DFT results

- copper thiogallate [P3m1], under biaxial strain of -3% in the (0001) plane: DFT (PBE) (remark: doubtful) energy relative to the unstrained cell 15.97 meV/atom
- copper indium disulfide [P6_3/mmc]: hybrid DFT (HSE06) computed band gap 2.08 eV [experiment: CuInS2 (I-42d): band gap = 1.56 eV (powder, optical transmission)]
- Pt2AgZn [Pmmm], +2% biaxial strain in the (100) plane: DFT (r2SCAN) computed band gap 0.00 eV
- barium ferroniobate [Fm-3m]: PBE+U volume 13.8 Å³ per atom
- CoNiPdPt [Pm], under biaxial strain of +1% in the (001) plane: EAM (force field) energy relative to the unstrained cell 1.020 meV/atom, mean in-plane stress, positive in tension 1.250 GPa
- AgAu3In [P3m1], under biaxial strain of +2% in the (0001) plane, other dimensions fixed: DFT-LDA mean distance to the nearest neighbour 2.730 Å, shortest distance from Au to its first shell of neighbours 2.699 Å, longest distance from Au to its first shell of neighbours 3.203 Å
- AuCu3-type YTl3 [Pm-3m]: MACE-MPA-0 (machine-learned potential) bulk modulus 48 GPa
- germanium: GFN1-xTB (tight binding) shear modulus (Hill average) 32.77 GPa, Young's modulus (Hill average) 84.94 GPa, elastic constant C11 103.9 GPa, elastic constant C12 52.22 GPa, elastic constant C44 38.42 GPa, Poisson's ratio (Hill average) 0.296 [experiment: shear modulus = 52 GPa (diamond cubic, 300 K, square root of c44(c11-c12)/2 from single-crystal constants), Young's modulus = 128 GPa, C11 = 131.5 GPa (298 K), C12 = 47.9 GPa (diamond, single crystal), C44 = 66.7 GPa (cubic, single crystal), Poisson's ratio = 0.26 (296 K)]
- MnP-type iron monoarsenide, under biaxial strain of -0.8% in the (001) plane: DFT (PBEsol) longest distance from As to its first shell of neighbours 2.462 Å, strain normal to the (001) plane 0.659 %
- NaNbO2 [P3m1]: DFT (PBE) density of states within about 0.2 eV of the Fermi level 0.520 states/eV per atom
- HfMoO5 [I4mm]: MACE-MPA-0 (machine-learned potential) volume 19.5 Å³ per atom
- AuPt [P-6m2]: SevenNet-l3i5 (machine-learned potential) elastic Debye temperature 198.2 K